Calculated properties

Compound & Space group & System & expt. & Functional & Remark & Result \\
\hline
ordered Mg₀.₅Hg₀.₅S & #115 & - & - & DFT-PBEsol & without LO-TO splitting & top zone-centre optical mode 347 cm^-1 \\
rock salt ZrN & #225 & at p = 5 GPa & ZrN (Fm-3m) at ambient pressure: bulk modulus 248 GPa & PET-OMAD-S (machine-learned potential) & - & bulk modulus B0 266 GPa \\
wurtzite BP & - & - & BP (F-43m): smallest direct gap 4.25 eV (film, photo- and electroreflectance) & DFT-HSE06 & - & theoretical minimum vertical band gap 3.635 eV \\
AuCu & #123 & in the unit cell of NiCu & - & DFT-PBE & - & basal-plane ρλ 8.870 10⁻¹⁶ Ω m²; c-axis resistivity–mean free path product 7.026 10⁻¹⁶ Ω m² \\
ordered Ge₀.₅Si₀.₅C & #115 & - & - & DFT-PBEsol & - & bulk modulus B0 204 GPa \\
zinc blende ZnS & - & +3% [001] uniaxial strain, lateral dimensions fixed & - & PET-OMat-S (machine-learned potential) & - & E(ε) − E(0) 5.565 meV per atom; uniaxial stress σ (positive in tension) 2.883 GPa \\
AlAs & - & (110) in-plane biaxial strain of +1.5%, no out-of-plane cell relaxation & unstrained AlAs (zinc blende, F-43m): smallest direct gap 2.9 eV (photoresponse of surface barrier contact) & HSE03 & - & theoretical minimum vertical band gap 2.348 eV \\
GaAlP2 & I-42d & - & - & PET-OMAD-S (machine-learned potential) & - & Hill-averaged shear modulus GH 43.76 GPa; VRH Young's modulus 111.2 GPa; second-order elastic constant C11 119.9 GPa; second-order elastic constant C12 60.76 GPa; second-order elastic constant C13 61.05 GPa; second-order elastic constant C33 119.9 GPa \\